First-principles data

[GGA-PBE] tetragonal thallium monosulfide (space group I4/mcm): mean atomic volume = 28.1 Å^3/atom [measured: volume 25.76 Å³/atom (diffraction)]
[LDA] Co2PtNiSi4 (space group Pm), in the Ir2PtNiSi4 lattice: DOS near EF (about ±0.2 eV) = 0.310 states/eV per atom
[PBE+D3(BJ)] ordered Hf0.5Zr0.5F4 (space group P2): softest optical mode frequency at q = 0 (negative if unstable) = 100.9 cm⁻¹
[PET-OMat-S (machine-learned potential)] fcc lanthanum (space group Fm-3m): G_Hill = 11.04 GPa, VRH-averaged elastic modulus E = 28.25 GPa, structural energy difference ΔE relative to the hcp phase = -37.95 meV atom⁻¹, isotropic Poisson ratio (VRH) = 0.280, longitudinal wave speed cL in a polycrystal = 2.394 km s⁻¹, speed of sound (shear waves, polycrystal) = 1.324 km s⁻¹ [measured: Poisson's ratio 0.28 (fcc, polycrystal, derived from measured elastic moduli); La (P63/mmc): transverse speed of sound 1.51 km/s; La (hexagonal, P63/mmc): longitudinal speed of sound 2770 m/s, or 2.77 km/s (293 K); La (α, dhcp, P63/mmc): Young's modulus 36.6 GPa; La (α, hexagonal, P63/mmc): shear modulus 15 GPa]
[LDA] Co2PBi (space group P-6m2): theoretical Eg = 0.00 eV
[GGA-PBEsol] ordered CdSe0.5Te0.5 (space group R3m): mean atomic volume = 31.2 Å^3/atom
[PBE+D3(BJ)] selenium disulfide (SeS2) (space group C2), P1 configuration, 33% heteroatomic pairs: mass density = 3.335 g/cc, mean nearest-neighbour (NN) spacing = 2.138 Å, a-axis length = 7.142 Å, lattice parameter b = 4.296 Å, c lattice constant = 9.291 Å, angle between the a and c axes of the conventional cell = 90.78 degrees
[PET-OMat-S (machine-learned potential)] Chevrel-phase Mo6PbS8, under biaxial strain of -1.2% in the (0001) plane: mean atomic volume = 18.9 Å^3/atom [measured: unstrained Mo6PbS8 (R-3): volume 18.63 Å³/atom (diffraction)]
[GFN1-xTB (tight binding)] ordered Ga0.75Al0.25As (space group P-4m2), under biaxial strain of +2% in the (001) plane: mean atomic volume = 23.9 Å^3/atom
[SevenNet-0 (machine-learned potential)] La4O4SSe (space group P2/m), under biaxial strain of +3.6% in the (001) plane: mean atomic volume = 21.2 Å^3/atom
[GGA-PBEsol] LiVF4 (space group I41/a), non-spin-polarized: a-axis length = 4.824 Å, c lattice constant = 9.813 Å, mass density = 3.893 g/cc, mean nearest-neighbour (NN) spacing = 1.904 Å
[MEAM (force field)] Co3Fe (space group C2/m), under biaxial strain of +2.4% in the (001) plane, other dimensions fixed: strain energy per atom = 17.99 meV atom⁻¹, direction-averaged in-plane stress σip (positive for tension) = 9.773 GPa
[PBE+D3] double perovskite Cs2CuBiCl6 (space group Fm-3m), at 8 GPa: mean atomic volume = 25.2 Å^3/atom
[WC] TaTiCrC (space group P-3m1): theoretical Eg = 0.00 eV
[GGA-PBEsol] In6P3As2Sb (space group P-4m2), uniaxial strain ∥ [110]: -3.6%, transverse dimensions constant: strain energy per atom = 9.480 meV atom⁻¹, uniaxial stress (tension positive) = -3.075 GPa
[GGA-PBEsol] ordered Ge1.5Si1.5C (space group Pmm2): a-axis length = 3.418 Å, lattice parameter b = 3.578 Å, c lattice constant = 20.44 Å, mass density = 4.334 g/cc, mean nearest-neighbour (NN) spacing = 2.098 Å, d_min(Ge–first shell) = 2.084 Å
[PET-OMat-S (machine-learned potential)] Ge2SiN4 (space group Imma): mean atomic volume = 9.6 Å^3/atom
[GGA-PBEsol] Pb2GeSn (space group P-4m2) (remark: without LO-TO splitting): maximum zone-center phonon frequency (no LO-TO splitting) = 173 cm⁻¹
[GGA-PBEsol] ordered Sn0.1Si0.4Ge0.5 (space group R3m), under biaxial strain of -1% in the (10-10) plane: DOS near EF (about ±0.2 eV) = 0.069 states/eV per atom, strain energy per atom = 2.340 meV atom⁻¹, direction-averaged in-plane stress σip (positive for tension) = -1.566 GPa
[PET-OMat-S (machine-learned potential)] SnSi5C2Ge4 (space group Cm): mean atomic volume = 18.5 Å^3/atom
[PET-MAD-S 1.6 (machine-learned potential)] NbAl (space group R-3m): mean atomic volume = 17.0 Å^3/atom
[MACE-MPA-0 (machine-learned potential)] MgSnCSe (space group R3m), uniaxial strain ∥ [11-20]: -1.6%: mean atomic volume = 21.8 Å^3/atom
[mBJ] CSiO4 (space group I41md): hole effective mass mh* harmonically averaged over directions = 2.646 m₀
[PET-OMat-S (machine-learned potential)] Cs4GaVAs4 (space group I222) (remark: without LO-TO splitting): maximum zone-center phonon frequency (no LO-TO splitting) = 299 cm⁻¹
[GGA-PBE] Zr3HfO8 (space group R-3m), at 20 GPa: theoretical Eg (direct) = 4.006 eV
[GGA-PBE] Co2Au2In3Al3 (space group Pm), under biaxial strain of -2.4% in the (001) plane: mean atomic volume = 17.7 Å^3/atom
[LDA] lead hafnate (PbHfO3) (space group Cm): hole effective mass mh* harmonically averaged over directions = 0.861 m₀
[GGA-PBEsol] SrCaAsCl (space group Pmmm): E_f = -1.62 eV/atom
[PET-MAD-S 1.6+D3(BJ) (machine-learned potential)] cotunnite-type calcium fluoride: mean atomic volume = 12.1 Å^3/atom [measured: CaF2 (Fm-3m): volume 13.59 Å³/atom (diffraction)]
[SevenNet-0+D3(BJ) (machine-learned potential)] Ba3HfTi2O9 (space group Cmm2): G_Hill = 87.00 GPa, VRH-averaged elastic modulus E = 215.4 GPa
[GGA-PBEsol] ordered Hf0.5Ti0.5Si (space group Pmm2): a-axis length = 3.680 Å, lattice parameter b = 14.60 Å, c lattice constant = 4.797 Å, mass density = 7.282 g/cc, mean nearest-neighbour (NN) spacing = 2.570 Å
[GGA-PBE] Fe3Co2Pt (space group Imma): distance from cobalt to the furthest atom in its first coordination sphere = 2.820 Å